First-principles data

r²SCAN run on TeO2 (P21) finished: electronic permittivity = 4.58; vs measured: TeO2 (alpha, tetragonal paratellurite, P41212): electronic permittivity 5.38 (single crystal, along c, 300 K, FT-IR reflectance)
r2SCAN's bands fitted to HSE06's (with spin-orbit coupling) run on ordered BiI0.5Br0.5 (C2/m), temperature: 600, bands: hse06, doping: 20 finished: band gap of the bands used, in HSE06 with spin-orbit coupling, negative for an overlap = 0.03 eV
Boltzmann equation in PET-MAD, on a structure that the potential relaxed and DFT didn't run on K2Pt (Fm-3m), temperature: 300 finished: share of the lattice thermal conductivity that is tunnelling between modes at 300 K by the Boltzmann equation in a learned potential = 3 %, share of the heat-carrying phonons' scattering that is by four-phonon collisions at 300 K by the Boltzmann equation in a learned potential = 9 %, free path beyond which half of the heat is carried at 300 K by the Boltzmann equation in a learned potential = 25.2 nm
r²SCAN run on ZnF2 (Fd-3m) finished: density = 2.06 g/cm³, cohesive energy = 3.46 eV/atom; vs measured: ZnF2 (P42/mnm): density 5 g/cm³ (298 K), cohesive energy 244.8 kcal/mol
r²SCAN run on YPt2In (Fm-3m) finished: theoretical band gap = 0.00 eV
r²SCAN run on cristobalite-type BPO4 (I-4) finished: electronic permittivity by r2SCAN = 2.53; vs measured: electronic permittivity 2.7 (tetragonal I-4, single crystal, in the basal plane, 300 K, FTIR reflectivity)
HSE06 with spin-orbit coupling run on CsLiSn2 (R-3m) finished: band gap by HSE06 with spin-orbit coupling = 0.00 eV, inversion energy by HSE06 (negative if inverted) = 0.08 eV, topological band gap by HSE06 = 0.00 eV
r²SCAN run on CsTlWO4 (C2/m) finished: density = 5.78 g/cm³, cohesive energy = 5.22 eV/atom
r2SCAN, from the optical spectrum run on B2 RuAl finished: plasma energy of the free electrons = 8.02 eV
rev-vdW-DF2 run on SrSiH6 (R-3m) finished: volume = 9.7 Å³/atom
r2SCAN, at 300 K with vibrations run on TmNi4In (F-43m) finished: volume at 300 K with vibrations by r2SCAN = 14.05 Å³ per atom; vs measured: volume 14.25 Å³/atom (diffraction)
r2SCAN with independent particles and HSE06's gap, where absorption reaches 1 per μm run on LiAlC (Pnma) (remark: 1.02 eV above the gap) finished: photon energy at which absorption reaches 1 per μm = 2.68 eV